Simulation summary

KCsO(110) surface (F-43m), 11.7 Å thick layer / DFT (LDA) / calculated smallest valence-to-conduction band gap at the same k-point: 1.149 eV
In6P3Sb2As(010) surface (Cm), 19.5 Å thick layer / PW91 (remark: doubtful: it includes the strain energy of another functional's geometry) / surface energy γ: 0.40 J m⁻²
Ir(001) surface, 9.6 Å thick layer / PBE+rVV10L (remark: doubtful: it includes the strain energy of another functional's geometry) / surface energy γ: 3.33 J m⁻²
lautite (CuAsS) (Pnma), (001)-oriented surface, 5.4 Å thick layer / DFT-PBEsol / surface energy γ: 0.96 J m⁻²
ZrO2 (Pca21), (100) surface, 13.1 Å film / optB88-vdW / calculated energy gap: 3.52 eV; vs measured: bulk ZrO2 (monoclinic, P21/c): band gap = 5.83 eV (direct)
lonsdaleite (C), N at a substitutional site, 1 out of 48 / PBE+D3 (remark: doubtful: it includes the strain energy of another functional's geometry) / energy of substitution: 4.64 eV
WZ AlAs / PET-OMAD-S (machine-learned potential) / maximum phonon frequency at Γ (simulation cell): 355.1 cm-1
MnTiCaSrO6 (Pmmm) / DFT-PBEsol / magnetic moment per atom: 0.30 μB per atom
ZnCdTe2(110) surface (I-42d), 4.5 Å thick layer / HSE06@PBE / ionization potential (IP): 5.84 eV
Ge7C (P-43m) / MS2 / D(E) averaged from about 0.4 eV below to about 0.4 eV above EF: 0.101 states/eV per atom
wurtzite BP / HSE06+D3(BJ) / calculated smallest valence-to-conduction band gap at the same k-point: 3.635 eV; vs measured: BP (F-43m): smallest direct gap = 4.25 eV (film, photo- and electroreflectance)
CSi2(11-20) surface (P3m1), 6.4 Å thick layer / DFT-PBEsol / E_vac − E_CBM: 4.89 eV
Mo2As2O(0001) surface (R-3m), 18.9 Å thick layer / DFT-PBE / calculated energy gap: 0.00 eV
PtSSe, P substituting for S in a sheet, 1 in 12 / DFT-PBEsol (remark: doubtful) / WF: 5.70 eV
W3Ge2Si4(100) surface (Fmm2), 6.9 Å thick layer / DFT-PBE / D(E) averaged from about 0.2 eV below to about 0.2 eV above EF: 0.621 states/eV per atom
AlYO3 (R3) / DFT-PBEsol / calculated widest band gap in the vicinity of the Fermi level: 4.126 eV / calculated gap between the highest occupied and lowest unoccupied levels: 4.126 eV
MgFeClBr3, sheet / hybrid DFT (HSE06) / ionization potential (IP): 7.29 eV
shandite Sn2Co3S2, Sb-for-Sn substitution (8-fold site), 1 out of 8 / DFT-PBEsol / D(E) averaged from about 0.4 eV below to about 0.4 eV above EF: 0.581 states/eV per atom / spin polarization near EF: 12.36 % / total spin moment per cell: 4 Bohr magnetons / maximum local spin moment: 0.345 Bohr magnetons
WMoSSe3 (P3m1), neutral Mo vacancy, under -2% of biaxial strain in the (0001) plane, 24-atom cell, from the pure elements / PBE+D3(BJ) / formation energy E_f: 4.98 eV
GaIn3Se2S2 (P3m1), neutral S-site vacancy (site 1 of 2), 32-atom supercell, elemental reference states / PBE+D3(BJ) / formation energy E_f: 2.54 eV
GaAlIn2O6 (Pm) / MACE-MPA-0 (machine-learned potential) / bulk modulus B0: 167 GPa
scheelite-type HfGeO4, neutral Hf-site vacancy, 24-atom supercell, elemental reference states / DFT-PBEsol (remark: doubtful: it includes the strain energy of another functional's geometry) / formation energy E_f: 15.82 eV
Pb2SSe (C2/m), Al-for-Pb substitution (next to 2 S and 4 Se), dopant: Al, 25% / DFT (r2SCAN) / lattice parameter a: 13.31 Å / b-axis length: 4.035 Å / lattice parameter c: 7.680 Å / average distance from the impurity site to the 6 nearest atoms: 2.585 Å / atomic volume change ΔΩ/Ω0: -9.295 %
Zn5S4Se(010) surface (Cm), 3.8 Å thick layer / DFT-PBE / ionization potential (IP): 6.00 eV
chalcopyrite AgInSe2 (I-42d) / DFT (LDA) / average volume per atom: 26.7 A^3/atom; vs measured: volume = 27.27 Å³/atom (diffraction)
Zn4TeS3 (P-43m) / DFT (r2SCAN) / ε(0): 9.4
Nb2TaC3 (I4/mmm), neutral C-site vacancy (next to 5 Nb and 1 Ta), 30-atom simulation cell / DFT (r2SCAN) / D(E) averaged from about 0.4 eV below to about 0.4 eV above EF: 0.357 states/eV per atom
Ge2Si (C2/m), neutral Ge-site vacancy (next to 3 Ge and 1 Si), +0.5% equibiaxial strain in (001) ∥ cubic {311}, supercell size: 36 atoms / HSEsol / maximum local spin moment: 0.161 Bohr magnetons
rhombohedral Bi (R-3m), (10-11) surface, 18.9 Å film / DFT-PBE / WF: 4.25 eV; vs measured: Bi (R-3m): work function = 4.23 eV (photoelectric)
3R-MoS2 (R3m) / r²SCAN+D3(BJ) / lattice parameter a: 3.171 Å / lattice parameter c: 18.41 Å; vs measured: a = 3.17, c = 18.38 Å (3-layer polytype)
Sn2CuAu(010) surface (Imm2), 10.5 Å thick layer / DFT-PBEsol / D(E) averaged from about 0.2 eV below to about 0.2 eV above EF: 0.519 states/eV per atom
Pd3Bi2S2 (R-3m), neutral Pd vacancy, 28-atom cell / DFT-PBEsol / D(E) averaged from about 0.4 eV below to about 0.4 eV above EF: 0.413 states/eV per atom